Ca$_{3}$MnZr$_{4}$As$_{8}$O$_{32}$ in I$\bar{4}$2m, tetragonal
functional: B3LYP
density: 4.57 g/cm³
energy above competing phases: 41 meV/atom

Sr3MgTa2O9 in P-3m1, (01-12) surface
functional: the study of adsorption in HSE06+D4 (starting from r²SCAN's structures)
adsorption energy of OH by HSE06+D4: 1.07 eV

yttrium aluminum oxide Y$_{3}$AlO$_{6}$ in Cmc2$_{1}$, orthorhombic, S$_{\mathrm{i}}$ defect
functional: r²SCAN, against HSE06's band edges
defect's donor level, below the conduction-band bottom: 3.99 eV
defect's acceptor level, above the valence-band top: 3.61 eV
defect's deepest level, from the nearer band edge: 2.46 eV

AgSbSe in Pnma
functional: r²SCAN+rVV10
energy of the cheapest swap of two unlike atoms: 1.18 eV

RbZn$_{4}$B$_{3}$O$_{9}$ in P2/c, monoclinic, (102) surface plane
functional: r2SCAN
surface energy: 0.8 J/m²

AsSe$_{2}$ in C2, monoclinic
functional: HSE06
computed least direct gap: 1.28 eV
computed band gap with spin-orbit coupling: 1.22 eV

olivine-type SnMg$_{2}$Se$_{4}$
functional: r2SCAN
volume: 25 Å³ per atom

cobalt nickel silicide CoNiSi$_{4}$ in R$\bar{3}$m, rhombohedral, (01$\bar{1}$2) surface plane, non-spin-polarized
functional: PBEsol
surface energy: 1.5 J/m²

mercury zinc selenide Hg$_{2}$ZnSe$_{3}$ in Cc, monoclinic
functional: r²SCAN+rVV10
bulk modulus: 58 GPa

calcium manganese oxide CaMn$_{4}$O$_{8}$ in P$\bar{1}$, triclinic
functional: r²SCAN+U
energy of formation: -2.2 eV per atom

cubic potassium tantalate
functional: r2SCAN
energy of formation: -2.9 eV per atom
measured: formation enthalpy = -1408 kJ/mol (perovskite, powder, calorimetry)

Ca3TeO6 in R-3
functional: r²SCAN+rVV10
shear modulus: 51 GPa
Young's modulus: 132 GPa

Cs$_{2}$SbF$_{5}$ in Cmcm, orthorhombic
functional: r²SCAN+rVV10
density: 4.90 g/cm³
energy above competing phases: -67 meV/atom
cohesive energy: 3.99 eV/atom

barium gadolinium cobalt oxide Ba$_{5}$Gd$_{8}$Co$_{4}$O$_{21}$ in I4/m, tetragonal
functional: r²SCAN+U
volume: 15 Å³ per atom
measured: volume = 14.65 Å³/atom (298 K, diffraction)

InSnSb in P3m1
functional: r²SCAN+rVV10
density: 6.83 g/cm³
energy above competing phases: 110 meV/atom
cohesive energy: 2.99 eV/atom
states at Fermi level: 0.36 per eV per atom

bismuth mercury cadmium oxide BiHg$_{8}$Cd$_{7}$O$_{16}$ in C2/m, monoclinic, (010) surface plane
functional: r2SCAN
surface energy: 0.5 J/m²

AgCd2AlTe4 in I-42m
functional: G0W0 from r²SCAN (with r²SCAN's spin-orbit coupling added)
computed least direct gap by G0W0 with spin-orbit coupling: 1.81 eV
computed excess of the least direct gap over the band gap by G0W0 with spin-orbit coupling: 0.00 eV

β-diniobium carbide, P$_{\mathrm{i}}$ defect
functional: r2SCAN
remark: with one C atom pushed out of its site, with the framework broken
binding energy of one added P atom: 0.24 eV

rock-salt mercury telluride in Fm$\bar{3}$m, cubic
functional: r²SCAN+rVV10
shear modulus: 19 GPa
Young's modulus: 52 GPa
measured: HgTe (F-43m): shear modulus = 14.7 GPa, Young's modulus = 39.4 GPa (290 K, Hill average from single-crystal stiffnesses)

barium silver tin sulfide BaAg$_{2}$SnS$_{4}$ in I222, orthorhombic
functional: HSE06
computed band gap: 1.3 eV
measured: band gap = 1.77 eV (powder, UV-Vis-NIR diffuse reflectance)

In6Sn7 in R-3m
functional: r²SCAN+rVV10
density: 6.91 g/cm³
energy above competing phases: 146 meV/atom
cohesive energy: 2.94 eV/atom
states at Fermi level: 0.43 per eV per atom

hafnium indium nitride Hf$_{3}$InN in Pm$\bar{3}$m, cubic
functional: r2SCAN
mean surface energy of the equilibrium shape: 1.53 J/m²
share of the equilibrium shape on its main form of face: 47 %
flatness of the equilibrium shape: 1
elongation of the equilibrium shape: 1
sphericity of the equilibrium shape: 0.94
formation energy of a 5 nm particle: -0.582 eV per atom

intermetallic ErFeRu in Imma, orthorhombic
functional: r²SCAN+rVV10
density: 10.81 g/cm³
energy above competing phases: 14 meV/atom
states at Fermi level: 0.79 per eV per atom

intermetallic SrNiIn$_{4}$ in Cmcm, orthorhombic
functional: r²SCAN+rVV10
volume: 23 Å³ per atom

Al$_{2}$Cu$_{2}$TeS$_{3}$ in C2, monoclinic, (001) surface plane
functional: band alignment (HSE06, as a correction to r²SCAN+rVV10)
margin for making hydrogen at pH 7 by HSE06: 0.34 eV
margin for making oxygen at pH 7 by HSE06: 0.81 eV
limiting margin for splitting neutral water by HSE06 at the most stable face: 0.34 eV

MgFe2O4 in Imma
functional: r²SCAN+U+rVV10
density: 4.55 g/cm³
measured: MgFe2O4 (magnesioferrite, Fd-3m): density = 4.487 g/cm³

Sc2SCl2 in R-3m
functional: r2SCAN
bulk modulus: 24 GPa

cerium silver silicide CeAg₂Si₂ in I4/mmm, (112) slab
functional: r2SCAN
work function: 4.1 eV

intermetallic YFe in R$\bar{3}$m, rhombohedral
functional: r²SCAN+rVV10
largest atomic moment: 2.22 μB
magnetisation: 0.39 T
size of the spin polarisation at Fermi level: 11 %
lead of parallel spins over the best other order: 26 meV per magnetic atom

SrSb$_{2}$F$_{12}$ in P$\bar{4}$m2, tetragonal, (001) surface plane
functional: HSE06, as a correction to r²SCAN+rVV10
ionisation energy by HSE06: 12.17 eV
electron affinity by HSE06 at the most stable face: 4.50 eV

CdHg$_{4}$TeSe$_{4}$ in I$\bar{4}$m2, tetragonal
functional: r²SCAN+rVV10
density: 7.52 g/cm³
energy above competing phases: 23 meV/atom
cohesive energy: 2.05 eV/atom
states at Fermi level: 0.01 per eV per atom

SnGe$_{4}$Te$_{4}$S in R3m, rhombohedral
functional: vdW-DF-cx
net moment: 0.0 μB per atom